DFT results

DFT-PBE predicts that cubic platinum [Fm-3m] has a single-crystal elastic constant C44 of 71.19 GPa, a ν_VRH of 0.389, an aggregate compressional wave velocity VP of 3.987 km/s, a vt (polycrystal) of 1.701 km/s and a θD from the mean sound velocity of 229.0 K. When it is measured, the C44 is 76.5 GPa (single crystal, 300 K), the Poisson's ratio is 0.39 (298 K), the longitudinal speed of sound is 4.131 km/s (298 K, quasi-isotropic), the transverse speed of sound is 1730 m/s (293 K) and the Debye temperature is 230 K (approximate value).
DFT (LDA) predicts that CuSnZnO3 [P4mm] (remark: doubtful: it relaxed to a cell whose proportions differ from the given one's by over 8%) has an electronic DOS in a window of about ±0.4 eV centered on the Fermi energy of 0.268 states/eV per atom.
DFT (r2SCAN) gives monoclinic Tl2AuCuO2 [C2/m] a formation energy of -0.5 eV per atom.
PET-OMat-S (machine-learned potential) predicts that Al4SbAs3 [P3m1] has a volume of 25 Å³/atom.